Calculated properties

LaAs2 (lanthanum arsenide) (Cmmm, No. 65) by r2SCAN -> calculated electronic band gap 0.0 eV
ZrHf2SiO8 (P-42m, No. 111) by vdW-DF-cx -> calculated electronic band gap 3.8 eV
CdZrO3 (cadmium zirconium oxide) (Pnma, No. 62) by PBEsol -> θD from elastic constants 473.5 K
NaCl-type InTe by MACE-MPA-0 (machine-learned potential) -> bulk modulus B 36 GPa; vs experiment: bulk modulus = 69.7 GPa (6-coordinate)
Mg2AuInS4 (magnesium gold indium sulfide) (I-42m, No. 121), ε_biax = +2% in the (001) plane by PBEsol -> total energy per atom referenced to zero strain 2.812 meV atom⁻¹, mean biaxial stress (tension positive) 0.986 GPa
hexagonal close-packed Ar by HSE06+D3 (remark: doubtful) -> orientationally averaged effective hole mass (harmonic average) 3.769 m0
ZnSe (zinc selenide) (P42/mnm, No. 136), ε_biax = +0.75% in the (100) plane by Stillinger-Weber (force field) -> total energy per atom referenced to zero strain 0.890 meV atom⁻¹, mean biaxial stress (tension positive) 0.771 GPa
NiTiO3 (nickel titanium oxide) (R32, No. 155), R32 site ordering, fraction of unlike pairs = 12% by PBEsol -> average volume per atom 10 A^3/atom; vs experiment: NiTiO3 (R-3): volume = 10.08 Å³/atom (diffraction)
TiTaNbHfC4 (P-1, No. 2) by HSE12 -> calculated electronic band gap 0.0 eV
Ti8Rh (I4/mmm) by PBEsol -> average volume per atom 16 A^3/atom
V6MnCo intermetallic (Cmmm, No. 65), external pressure of 5 GPa by r2SCAN+rVV10 -> DOS within ~0.4 eV of EF 0.804 states/eV per atom
TiCu4 (I4/m) by SCAN (remark: doubtful: it includes the strain energy of another functional's geometry) -> ΔHf -0.1 eV per atom; vs experiment: TiCu4 (Pnma): formation enthalpy = -27.65 kJ/mol, or -0.05731 eV/atom (calorimetry)
HfOI2 (R3m, No. 160), external pressure of 0.5 GPa by vdW-DF3-opt2 -> average volume per atom 23 A^3/atom
Ti2Re2S7Te (Pm), on the lattice of W2Re2S7Te by r2SCAN+D3(BJ) -> mean nearest-neighbour distance 2.396 Å, avg. 1NN shell distance (Ti site) 2.387 Å
Ca5Cd4Sn intermetallic (P4/mmm, No. 123) by MACE-MPA-0 (machine-learned potential) (remark: without LO-TO splitting) -> top zone-centre optical mode 152 cm^-1
Zr5Tl (Cmmm), +2.4% biaxial strain in the (010) plane, other dimensions held by r2SCAN -> DOS within ~0.2 eV of EF 1.194 states/eV per atom, total energy per atom referenced to zero strain 15.93 meV atom⁻¹, mean biaxial stress (tension positive) 4.356 GPa
Fe3CoNi8 intermetallic (C2/m, No. 12) by PBEsol -> average volume per atom 11 A^3/atom
Sr2CaRuO6 (strontium calcium ruthenium oxide) (I4/m, No. 87) by HSE06 -> total magnetic moment per atom 0.2 μB/atom
Co2NiO3 (cobalt nickel oxide) (P-3m1, No. 164) by PBEsol (remark: not the ground state; doubtful) -> total magnetic moment per atom 1.0 μB/atom
YFe2Ge2 (yttrium iron germanide) (I4/mmm, No. 139), ε_biax = +1.5% in the (001) plane by PBEsol (remark: doubtful) -> total magnetic moment per atom 0.1 μB/atom
CuZrF6 (I4/m) by r2SCAN+D3(BJ) -> total magnetic moment per atom 0.1 μB/atom
BiSc8SbTe6 (Fmm2, No. 42), -2% strain applied along the [010] axis by r2SCAN -> average volume per atom 26 A^3/atom
Cd6S5Se (R3m, No. 160), external pressure of 1 GPa by r2SCAN -> volumetric strain -1.587 %
NiIn4Ag intermetallic (P4/mmm, No. 123), ε_biax = +1.5% in the (001) plane by r2SCAN -> lattice parameter a 3.164 Å, lattice constant c 12.57 Å, ρ_calc 8.258 g/cm³, mean nearest-neighbour distance 2.897 Å, distance from silver to the closest atom in its first coordination shell 3.056 Å, first-shell Ag bond distance (max.) 3.164 Å
C2H2Cl4 (P21/c, No. 14) by rVV10 -> calculated electronic band gap 4.8 eV
CrB-type YSi, strained +0.75% in shear between [001] and [010] by PBEsol -> DOS within ~0.2 eV of EF 0.531 states/eV per atom, Fermi-surface average of vF 4.296 10⁵ m/s, total energy per atom referenced to zero strain 0.197 meV atom⁻¹, shearing stress 0.386 GPa
K2SrCd2Te4 (potassium strontium cadmium telluride) (C2/m, No. 12), -2.4% (010) biaxial strain, out-of-plane dimension fixed by r2SCAN -> calculated electronic band gap 1.6 eV
Sn2Cd2SeTe3 (Cmmm) by PBEsol -> ΔHf -0.3 eV per atom
Sr3In2O5Se (P4/mmm) by SevenNet-0 (machine-learned potential) -> ΔHf -2.1 eV per atom
SnVPt2Se8 (tin vanadium platinum selenide) (P2/m, No. 10) by rVV10 -> ΔHf -0.4 eV per atom
Co2Pd2Cu3 (Imm2) by HSEsol -> total magnetic moment per atom 0.7 μB/atom
NbW2AgAl5 intermetallic (C2, No. 5), ε_biax = +1% in the (100) plane by r2SCAN-L -> DOS within ~0.2 eV of EF 0.533 states/eV per atom